Calculated properties

crystal, symmetry, system, experiment, theory, result
Ga1 In3 S1 Se3, #156, "P substitutional on S, 1 in 4", -, PBE+D3(BJ), unit-cell parameter a 3.947 Å; lattice constant c 16.27 Å; average distance from the impurity site to the 3 nearest atoms 2.512 Å; lattice volume change on a per-atom basis -0.552 %
gamma-silicon nitride, -, "Bi substitutional on Si (6-fold site), 1 in 12", -, GGA-PBE, unit-cell parameter a 7.979 Å; average distance from the impurity site to the 6 nearest atoms 2.190 Å; lattice volume change on a per-atom basis 7.546 %
PtAl, P4/mmm, -, PtAl (P213): density 12.8 g/cm³ (X-ray), GGA-PBE, unit-cell parameter a 3.223 Å; lattice constant c 2.840 Å; density 12.50 g/cm3; average distance from each atom to its closest neighbor 2.685 Å; shortest nearest-neighbor distance 2.685 Å
Mo4 S3 Se2 Te3, #156, -, -, PBE+D3(BJ), unit-cell parameter a 3.302 Å; lattice constant c 25.59 Å
In2Ge2O7, Fd-3m, -, -, GGA-PBE, unit-cell parameter a 9.872 Å
Al1 As1 Ga3 P3, #8, -, -, GGA-PBE, unit-cell parameter a 6.810 Å; unit-cell edge length b 3.934 Å; lattice constant c 13.05 Å; density 3.896 g/cm3; average distance from each atom to its closest neighbor 2.395 Å; avg. distance from Ga to its 4 NNs 2.407 Å
C3 Nb1 Ta2, #189, -, -, GGA-PBEsol, unit-cell parameter a 5.245 Å; lattice constant c 2.996 Å; density 11.42 g/cm3; average distance from each atom to its closest neighbor 2.155 Å; shortest nearest-neighbor distance 2.141 Å
aluminum nitride, -, -, "a = 3.112 Å (wurtzite), density 3.27 g/cm³ (wurtzite, ceramic)", r²SCAN, unit-cell parameter a 3.105 Å; lattice constant c 4.975 Å; density 3.277 g/cm3; average distance from each atom to its closest neighbor 1.887 Å; shortest nearest-neighbor distance 1.887 Å
Mo1 Nb1 Si6 Ta1, #3, -, -, GGA-PBE, unit-cell parameter a 4.735 Å; unit-cell edge length b 6.567 Å; lattice constant c 4.772 Å
anatase titanium dioxide, -, "N substitutional on O, under +2.4% of biaxial strain in the (001) plane, 5% N", -, GGA-PBE, unit-cell parameter a 3.894 Å; lattice constant c 9.414 Å; average distance from the impurity site to the 3 nearest atoms 2.017 Å; lattice volume change on a per-atom basis 0.252 %
Janus SnSSe, P3m1, "P substituting for Se, under +0.75% of biaxial strain in the (0001) plane, 11.1% P", -, PBE+D3(BJ), unit-cell parameter a 3.782 Å; lattice constant c 5.687 Å; average distance from the impurity site to the 3 nearest atoms 2.601 Å; lattice volume change on a per-atom basis -3.020 %
Al2 As5 In3, #8, -, -, GGA-PBE, unit-cell parameter a 14.04 Å; unit-cell edge length b 4.242 Å; lattice constant c 10.39 Å
thallium iodide, -, "(110) film, about 15 Å thick", -, GGA-PBEsol, unit-cell parameter a 4.137 Å; unit-cell edge length b 5.851 Å; average distance from each atom to its closest neighbor 3.496 Å; thickness excluding van der Waals radii 11.66 Å
Cu2InAlO4, P-6m2, -, -, GGA-PBEsol, unit-cell parameter a 3.069 Å; lattice constant c 23.07 Å
Al1 As5 Ga4, #8, "Sn substitutional on Ga (site 2 of 4), 1 in 12", -, r²SCAN, unit-cell parameter a 7.017 Å; unit-cell edge length b 4.054 Å; lattice constant c 16.60 Å; average distance from the impurity site to the 4 nearest atoms 2.643 Å; lattice volume change on a per-atom basis 2.699 %
Pt1 S4 Se2 Sn2, #156, "Te substitutional on Se (next to 3 Pt), 1 in 8", -, PBE+D3(BJ), unit-cell parameter a 3.712 Å; lattice constant c 16.54 Å; average distance from the impurity site to the 3 nearest atoms 2.625 Å; lattice volume change on a per-atom basis 0.876 %
Heusler MnNi2Sb, #225, -, a = 6.001 Å, GGA-PBEsol, unit-cell parameter a 5.965 Å; density 9.204 g/cm3; average distance from each atom to its closest neighbor 2.583 Å; shortest nearest-neighbor distance 2.583 Å
ScTaB2, Pmn21, -, -, GGA-PBEsol, unit-cell parameter a 3.133 Å; unit-cell edge length b 6.424 Å; lattice constant c 4.702 Å; density 8.687 g/cm3; average distance from each atom to its closest neighbor 2.139 Å; shortest nearest-neighbor distance 1.852 Å
trinickel tetrasulfide, #141, -, -, GGA-PBEsol, unit-cell parameter a 6.580 Å; lattice constant c 9.306 Å
dinickel boride, #140, -, "a = 4.99, c = 4.244 Å (CuAl2 type)", GGA-PBEsol, unit-cell parameter a 4.919 Å; lattice constant c 4.210 Å
tungsten disulfide, -, sheet, -, GGA-PBE, unit-cell parameter a 3.186 Å; thickness excluding van der Waals radii 3.146 Å
C2 Si1 Ti1, #156, "Sc substitutional on Ti (site 2 of 3), 1 in 9", -, GGA-PBE, unit-cell parameter a 3.212 Å; lattice constant c 16.07 Å; average distance from the impurity site to the 4 nearest atoms 2.182 Å; lattice volume change on a per-atom basis 1.086 %
alpha-tin monoxide, #129, "Cl substitutional on O, 1 in 16", -, PBE+D3(BJ), unit-cell parameter a 3.891 Å; lattice constant c 4.681 Å; average distance from the impurity site to the 4 nearest atoms 2.633 Å; lattice volume change on a per-atom basis 1.541 %
CuAl2-type Ta2Ni, #140, -, "a = 6.197, c = 4.86 Å (diffraction)", GGA-PBEsol, unit-cell parameter a 6.162 Å; lattice constant c 4.809 Å